Simulation summary

Formula & Space group & Case & Method & Remark & Volume [Å³ per atom] & experiment \\
\hline
NbMnCoGa & F-43m & - & SevenNet-l3i5 (machine-learned potential) & - & 13.4 & - \\
WC-type niobium mononitride & - & at 10 GPa & r2SCAN & - & 10.6 & NbN (P-6m2) at ambient pressure: volume = 10.44 Å³/atom (diffraction) \\
CuInSn2O6 & Pmm2 & +1.2% uniaxial strain along [001] & MACE-MPA-0 (machine-learned potential) & - & 14.7 & - \\
FeMnGe4 & I422 & +1% biaxial strain in the (100) plane & PBEsol & - & 14.2 & - \\
TiSnSr2O6 & I4/m & - & rigid-ion Morse (force field) & doubtful & 12.7 & - \\
Cd2SnSe2Te & P3m1 & - & LDA & - & 24.6 & - \\
GaBSb2 & P3m1 & - & PET-OMat-S (machine-learned potential) & - & 23.8 & - \\
Mg5Se2Te3 & Cm & - & PBE & - & 31.2 & - \\